Calculated properties

Cu3AsSe4 (space group Pmn21) by vdW-DF3-opt2 => density of states within about 0.4 eV of the Fermi level 0.390 states/eV per atom
Au2PtLu3 (space group P4/mmm) by MACE-MPA-0 (machine-learned potential) => elastic constant C44 41.34 GPa, Poisson's ratio (Hill average) 0.314, longitudinal speed of sound in a polycrystal 3.268 km/s, transverse speed of sound in a polycrystal 1.704 km/s, elastic Debye temperature 204.7 K
SiW2AlC2 (space group P63/mmc) by SevenNet-l3i5 (machine-learned potential) (remark: without LO-TO splitting) => top optical phonon 728 cm-1
Sn2TiMnPr (space group I-4m2) by MACE-MPA-0 (machine-learned potential) => lowest optical phonon at the zone centre (negative if imaginary) 72.72 cm⁻¹
Au4CoY5 (space group P4/mmm) by PET-OMat-S (machine-learned potential) => lowest optical phonon at the zone centre (negative if imaginary) 29.18 cm⁻¹
Co3Fe (space group P4/mmm) by HSE (remark: not the ground state) => density of states within about 0.4 eV of the Fermi level 0.410 states/eV per atom, spin polarisation near the Fermi level -15.30 %, largest spin moment on one atom 3.297 μB
Hf3ZrNi4Ga2Sb2 (space group C2) by GGA-PBEsol => volume 17.4 Å³/atom
Bi-IV, -2.25% (010) biaxial strain, out-of-plane dimension fixed by GGA-PBEsol => mean distance to the nearest neighbour 3.275 Å, shortest distance from Bi to its first shell of neighbours 3.232 Å, longest distance from Bi to its first shell of neighbours 3.602 Å
NiNb2 (space group Cmmm), Cmmm ordering by HSE => calculated band gap 0.00 eV
IrCrCaGe2 (space group I-4m2) by HSE => density of states within about 0.2 eV of the Fermi level 0.241 states/eV per atom, spin polarisation near the Fermi level -7.74 %, largest spin moment on one atom 3.302 μB
FeCs2Se2 (space group Ibam) by HISS (remark: doubtful) => hole mass (harmonic mean over directions) 0.744 m_e
rock-salt InP (space group Fm-3m), -1.5% biaxial strain in the (001) plane by r²SCAN => calculated band gap 0.00 eV; vs experiment: unstrained InP (phase not stated): band gap = 1.35 eV (direct, approximate)
GaYN2 (space group R-3m) by r²SCAN => volume 12.0 Å³/atom
Cu2ZnSiS4 (space group Pmn21), +3% uniaxial strain along [010] by HSE => calculated band gap 2.75 eV; vs experiment: unstrained Cu2ZnSiS4 (orthorhombic, wurtzite-derived, Pmn21): band gap = 3.25 eV
Rb3SiTe3 (space group C2/m) by LDA => calculated band gap 1.60 eV
Sb2CuTe4 (space group P3m1) by OFR2 (remark: doubtful: it includes the strain energy of another functional's geometry) => energy of formation 0.05 eV/atom
Ru3Ge (space group Pm-3m) by MS-B86bl (remark: doubtful) => energy of formation 0.21 eV/atom
Ir3Si (space group I4/mcm), -2% equibiaxial strain in (110) by r²SCAN => energy relative to the unstrained cell 21.28 meV/atom, mean in-plane stress, positive in tension -12.52 GPa
U2AsN2 (space group P-3m1) by GGA-PBEsol => calculated band gap 0.00 eV
C12H12Br4CuN2 (space group P-1) by r²SCAN+D3(BJ) => energy of formation -0.20 eV/atom
C14H10As4 (space group P-1) by rVV10 => calculated smallest direct gap 0.964 eV
Al2Cu3Ti5 (space group P3m1) by GGA-PBEsol => volume 14.9 Å³/atom
Rh5Fe (space group P4/mmm) by r²SCAN-L (remark: not the ground state) => density of states within about 0.2 eV of the Fermi level 1.280 states/eV per atom, spin polarisation near the Fermi level 2.03 %, largest spin moment on one atom 2.696 μB
NiHf4P (space group P4/mcc) by LDA => density of states within about 0.4 eV of the Fermi level 0.844 states/eV per atom
Mo3S4Te2 (space group P3m1), -1% equibiaxial strain in (0001) by r²SCAN+D3(BJ) => lattice constant a 3.246 Å, lattice constant c 20.09 Å, density 6.082 g/cm³, mean distance to the nearest neighbour 2.506 Å, shortest distance from Mo to its first shell of neighbours 2.418 Å, longest distance from Mo to its first shell of neighbours 2.681 Å
Hg2PbTe3 (space group Cmc21) by GGA-PBEsol => calculated band gap 0.95 eV
Al8Fe4La (space group I4/mmm), spins antiparallel between neighbouring (110) planes by r²SCAN => net moment 0.00 μB/atom
CoRh2As (space group I4/mmm) by GGA-PBEsol (remark: without LO-TO splitting) => top optical phonon 262 cm-1
Pb4STe3 (space group P4/mmm), -1% uniaxial strain along [001] by r²SCAN => volume 32.7 Å³/atom
SiO2 (space group I41/amd), input structure in space group I41/amd by GGA-PBEsol => volume 20.1 Å³/atom; vs experiment: SiO2 (P3121): volume = 12.58 Å³/atom (diffraction)
AsS (space group C2/c) by rev-vdW-DF2 (remark: doubtful: it relaxed to a cell whose proportions differ from the given one's by over 8%) => volume 24.5 Å³/atom; vs experiment: volume = 25.07 Å³/atom (diffraction)
InGeBi (space group Cm) by GGA-PBEsol => lattice constant a 6.564 Å, lattice constant b 5.750 Å, lattice constant c 8.413 Å, density 8.548 g/cm³, mean distance to the nearest neighbour 2.840 Å, β of the conventional cell 104.1 °